DFT results

LAK gives TaNb5As3P3 (#8) (remark: doubtful: it includes the strain energy of another functional's geometry) a formation energy of -0.8 eV/atom.

PBE+D3(BJ) predicts that ordered GaTe0.5Se0.5 (#164) has a formation energy of -0.4 eV/atom.

MACE-MPA-0 (machine-learned potential) gives Hf3ZrTe4SSe3 (Cm) (remark: doubtful: it includes the strain energy of another functional's geometry) a formation energy of -1.1 eV/atom.

SCAN gives TaNb4VN6 (#174) a formation energy of -1.3 eV/atom.

RPBE predicts that a sheet of HfPtS2Te2 (#6) (1 layer) (remark: doubtful: it includes the strain energy of another functional's geometry) has a formation energy of -0.7 eV/atom.

DFT (LDA) gives Al3GaAs3Sb (#6) (remark: doubtful: it includes the strain energy of another functional's geometry) a formation energy of -0.4 eV/atom.

DFT (LDA) gives RuCuAl4 (#97) (remark: doubtful: it includes the strain energy of another functional's geometry) a formation energy of -0.3 eV/atom.

rev-vdW-DF2 predicts that a sheet of herzenbergite (tin(II) sulfide) (1 layer) has a formation energy of -0.5 eV/atom.

PBE+D3(BJ) predicts that Zr2Sn3S5Se5 (#156) has a formation energy of -0.9 eV/atom.

SevenNet-l3i5 (machine-learned potential) gives ordered CoGe0.5Si0.5 (#4) a formation energy of -0.4 eV/atom.

PBE+D3(BJ) gives titanium(IV) bromide (#15) a formation energy of -1.4 eV/atom. In experiments on TiBr4 (Pa-3), the formation enthalpy is -617.98 kJ/mol (298 K).

PET-OMat-S (machine-learned potential) gives InGaAlN3 (#4) a formation energy of -0.6 eV/atom.

DFT (r2SCAN) predicts that TiTaSi4 (P21/m) has a formation energy of -0.4 eV/atom.

revPBE gives tetragonal yttrium oxide chloride (#129) (remark: doubtful: it includes the strain energy of another functional's geometry) a formation energy of -2.9 eV/atom. When it is measured, the formation enthalpy is -1005 kJ/mol (powder, 298 K, solution calorimetry in 4 N HCl).

DFT-PBEsol predicts that Pb4SnTe2S3 (#12) has a formation energy of -0.4 eV/atom.

DFT-PBE predicts that ZrHf2TiO8 (C222) has a formation energy of -3.4 eV/atom.

DFT-PBEsol gives Ag9In2Sn (P-3m1) a formation energy of 0.0 eV/atom.

DFT (LDA) gives a sheet of MgSn3O4 (#25) (1 layer) (remark: doubtful: it includes the strain energy of another functional's geometry) a formation energy of -1.7 eV/atom.

r²SCAN+D3(BJ) predicts that NbMoS2Se2 (#6) has a formation energy of -1.0 eV/atom.

LAK gives GaAlPSb (#156) (remark: doubtful: it includes the strain energy of another functional's geometry) a formation energy of -0.3 eV/atom.

DFT (LDA) gives ordered GaSb0.75As0.25 (#215) (remark: doubtful: it includes the strain energy of another functional's geometry) a formation energy of -0.1 eV/atom.

r²SCAN+rVV10 gives a sheet of HfSSe (#156) (1 layer) (remark: doubtful: it includes the strain energy of another functional's geometry) a formation energy of -1.6 eV/atom.

DFT-PBEsol gives GeSi3O8 (P2/m) a formation energy of -2.5 eV/atom.

PET-MAD-S 1.6 (machine-learned potential) gives Mg3Cd3S3TeSe2 (#157) a formation energy of -1.1 eV/atom.